Compound & Space group & System & experiment & Functional & Remark & Bulk modulus [GPa] \\
\hline
GeS2-II & - & - & GeS2 (amorphous): bulk modulus 13.5 GPa & PBE+D3(BJ) & - & 25 \\
VNbC2 & P4/mmm & on the lattice of TaNbC2 & - & DFT-PBEsol & - & 218 \\
CsPbSnCl5 & Fmmm & - & - & MACE-MPA-0 (machine-learned potential) & - & 10 \\
perovskite AlSc3N & - & in the Sc3InN lattice & - & DFT-r2SCAN & - & 100 \\
iron zinc nickel germanide (FeZn3Ni3Ge) & P4mm & - & - & MACE-MPA-0 (machine-learned potential) & - & 122 \\
ordered Zr0.5Ti0.5O2 & I-4m2 & - & Zr0.5Ti0.5O2 (columbite-type (alpha-PbO2), disordered cations, Pbcn): bulk modulus 144 GPa (ceramic, 300 K, high-pressure x-ray diffraction) & rigid-ion Morse (force field) & - & 194 \\
ordered Zr0.5Hf0.5N & P4/mmm & - & - & DFT (LDA) & - & 293 \\
TiKPBr2 & P-6m2 & in the KHfPBr2 lattice & - & DFT-PBEsol & - & 26 \\
Ni3Pd3GeSi2 & P-6 & - & - & SevenNet-l3i5 (machine-learned potential) & - & 178 \\
ordered Sn0.25Ge0.75 & P-4m2 & - & - & r²SCAN+rVV10 & - & 63 \\
fluorite CeO2 & - & - & bulk modulus 204 GPa (fluorite, 300 K) & r²SCAN+rVV10 & - & 197 \\
TiRhAl intermetallic & P3m1 & - & - & DFT-PBE & doubtful: differences from other cells or methods may come from unequal k-meshes, smearings or other settings & 135 \\